Computed values

compound; symmetry; case; theory; IP [eV]; experiment
Sb2Se3; Pnma, No. 62; 2D slab, 1 monolayer; r²SCAN+rVV10; 5.36; Sb2Se3 (orthorhombic, Pbnm setting, Pnma): ionisation energy = 5.13 eV ((100) face, XPS valence band edge and secondary electron cut-off)